Calculated properties

Ga2Si2O7 (C2/m) by SCAN → cell volume per atom 10 A^3/atom
Zr2AgAuIn4 (Amm2) by PBEsol → cell volume per atom 20 A^3/atom
Sc$_2$ZrTiCo$_4$ (P4/mmm) by r²SCAN (remark: doubtful) → cell volume per atom 15 A^3/atom
Kr (P6$_3$/mmc) by HSE06+D3 → cell volume per atom 57 A^3/atom
AuNi$_2$InSn$_4$ (P$\bar{3}$m1), -0.5% biaxial strain in the (11-20) plane by HSE06 → cell volume per atom 20 A^3/atom
Ba3Y4O9 (R3), +2% biaxial strain in the (10-10) plane by PET-OMAD-S (machine-learned potential) → cell volume per atom 17 A^3/atom
beta-MoGe$_2$ (I4/mmm), -0.8% uniaxial strain along [110] by PBEsol → cell volume per atom 15 A^3/atom [measured: unstrained MoGe2 (Pnma): volume = 15.65 Å³/atom (diffraction)]
Fe$_2$Ni$_7$ (P$\bar{6}$2m), +1.2% biaxial strain in the (10-10) plane by EAM (force field) → cell volume per atom 11 A^3/atom
L11 PtCu (R-3m), -1.6% biaxial strain in the (10-10) plane by PBEsol → cell volume per atom 13 A^3/atom
Ba2FeTaO6 (P4/mmm), -0.8% biaxial strain in the (001) plane by PBEsol (remark: not the ground state) → cell volume per atom 13 A^3/atom
Li4CoSn2S7 (C2) by HSE06 → cell volume per atom 22 A^3/atom
Ti$_9$Zn$_3$CN$_2$ (P$\bar{3}$m1) by MACE-MPA-0 (machine-learned potential) → cell volume per atom 14 A^3/atom
Ti2Cr2N3 (I4/mmm) by SOGGA → cell volume per atom 9 A^3/atom
MoMnNi$_6$ (P$\bar{6}$m2) by PBEsol → cell volume per atom 11 A^3/atom
Mn2Fe3Al4 (P-3m1), at 12 GPa by r²SCAN → cell volume per atom 12 A^3/atom
KIn$_3$Sb$_2$Te$_2$ (P$\bar{4}$m2) by PBEsol → cell volume per atom 39 A^3/atom